Computed values

Compound & Space group & Case & Method & Calculated bandgap [eV] & experiment \\
\hline
Sn2ZrTiO6 & Pmm2, No. 25 & under uniaxial strain of +3% in the [010] direction, other dimensions fixed & rev-vdW-DF2 & 1.55 & - \\
PbSrRu2O6 & Fm-3m, No. 225 & pressure: 6 GPa & SCAN & 0.00 & - \\
PdAuBi8 & C222 & -1.5% uniaxial strain along [010] & PBE & 0.00 & - \\
InAl5P6 & Cm, No. 8 & - & LDA & 1.35 & - \\
HfSe2 (hafnium(IV) selenide) & P42/nmc, No. 137 & pressure: 1 GPa & r²SCAN & 0.49 & HfSe2 (P-3m1) at ambient pressure: band gap 1.13 eV \\
AgAlTe2 & I-42d & - & PBE+D3(BJ) & 1.35 & band gap 2.35 eV (chalcopyrite) \\
VCo2NiSi2 & Pmn21, No. 31 & pressure: 6 GPa & r²SCAN & 0.00 & - \\
MoO3 (molybdic anhydride) & Pna21, No. 33 & +2.25% [001]/[010] shear strain & HSE06@PBE & 3.17 & unstrained MoO3 (orthorhombic alpha-MoO3, Pnma): band gap 3.2 eV \\
Sc2CrN2O2 & P-6m2, No. 187 & - & HSE06 & 0.00 & - \\
tetragonal hafnium(IV) oxide & - & uniaxially strained by +2.4% along [001] & mBJ & 6.39 & unstrained HfO2 (monoclinic, P21/c): band gap 5.7 eV \\
A15 trichromium silicide & - & ε_biax = +1% in the (110) plane & r²SCAN & 0.00 & unstrained Cr3Si (A15, Pm-3n): band gap 0 eV (metallic, no gap) \\
HfTi3NbN5 & R3m, No. 160 & ε_biax = +1% in the (0001) plane, all other strains zero & PBE & 0.00 & - \\
SnO2 (tin(IV) oxide) & P6222, No. 180 & - & HSE06@PBE & 3.46 & SnO2 (P42/mnm): band gap 3.5 eV (approximate) \\
Si2CN4 & Aea2 & -2.4% biaxial strain in the (001) plane & HSE06@PBE & 5.80 & - \\
In2GaAlS6 & Cm, No. 8 & - & r²SCAN & 1.76 & - \\
ZrSi3O8 & C2 & - & HSE06 & 6.96 & - \\